Formula	Symmetry	Case	Theory	Result	measured
TlSbTe$_2$	#166	(11-20) slab, 11.2 Å film	WC	work function Φ 4.4 eV	-
diamond-cubic Ge	Fd-3m	-	SevenNet-l3i5 (machine-learned potential)	volume 24 Å³ per atom	volume 22.63 Å³/atom (298 K, diffraction)
BiSbTe$_3$	#160	2D sheet, 3 layers	PBE+D3(BJ)	energy of cleavage 0.5 J m⁻²	-
Mo2SeTe3	Pmm2	-	rev-vdW-DF2	formation energy from the elements -0.3 eV/atom	-